Computed values

[AM05] K2TeI4 (I4/mmm, tetragonal): cell volume per atom = 47 Å³ per atom
[PET-OMAD-S (machine-learned potential)] ordered Hf0.5Zr0.5Ge (Pmc21, orthorhombic): cell volume per atom = 18 Å³ per atom
[PET-OMat-S (machine-learned potential)] Ba2MgAu (R3m, rhombohedral): cell volume per atom = 45 Å³ per atom
[HSE06 hybrid DFT] Tl3SbAs2Te6 (C2/m, monoclinic): cell volume per atom = 32 Å³ per atom
[r2SCAN meta-GGA] MgYZn2In (F222, orthorhombic): cell volume per atom = 21 Å³ per atom
[DFT (PBEsol)] NiTaO4 (I41md, tetragonal): cell volume per atom = 10 Å³ per atom
[r²SCAN-L] Cs3InBr4 (I4/mmm): cell volume per atom = 45 Å³ per atom
[DFT (PBEsol)] TaWMo4 (Cmmm): cell volume per atom = 16 Å³ per atom
[r2SCAN meta-GGA] Sc3CoCu2 (P4/mmm): cell volume per atom = 16 Å³ per atom
[PET-OMat-S (machine-learned potential)] Sr2Co3O5 (Immm, orthorhombic): cell volume per atom = 13 Å³ per atom
[r2SCAN meta-GGA] Mn5FeNi4 (P4/m): cell volume per atom = 12 Å³ per atom
[DFT (PBEsol)] KInH (R-3m, rhombohedral): cell volume per atom = 26 Å³ per atom
[PET-OMat-S (machine-learned potential)] Si5Ge3N16 (P-1): cell volume per atom = 8 Å³ per atom
[PET-OMAD-S (machine-learned potential)] Ba3Zn2P4 (C2/m, monoclinic): cell volume per atom = 25 Å³ per atom
[r²SCAN+D3(BJ)] Y5PdIn4 (P4/mmm, tetragonal): cell volume per atom = 25 Å³ per atom
[HSE06 hybrid DFT] Sc6Ir5 (Immm, orthorhombic): cell volume per atom = 18 Å³ per atom
[SevenNet-0 (machine-learned potential)] CaHOF (Pmn21, orthorhombic): cell volume per atom = 13 Å³ per atom
[DFT (PBEsol)] Nb2Mo2CN3 (P2/m, monoclinic): cell volume per atom = 10 Å³ per atom
[PET-OMat-S+D3(BJ) (machine-learned potential)] MgMnTeSe (Pmm2): cell volume per atom = 28 Å³ per atom
[rev-vdW-DF2] TaNb2WO8 (Imm2, orthorhombic): cell volume per atom = 12 Å³ per atom
[DFT (PBEsol)] oP10-chromium tetraboride: cell volume per atom = 7 Å³ per atom; vs observed: CrB4 (Immm): volume 7.45 Å³/atom (diffraction)
[r2SCAN meta-GGA] Au5Ag (P-62m, hexagonal): cell volume per atom = 18 Å³ per atom
[r2SCAN meta-GGA] Mg2Pd3Zn4 (C2/m): cell volume per atom = 15 Å³ per atom
[r2SCAN meta-GGA] ordered AlP0.5Sb0.5 (Pmn21, orthorhombic): cell volume per atom = 25 Å³ per atom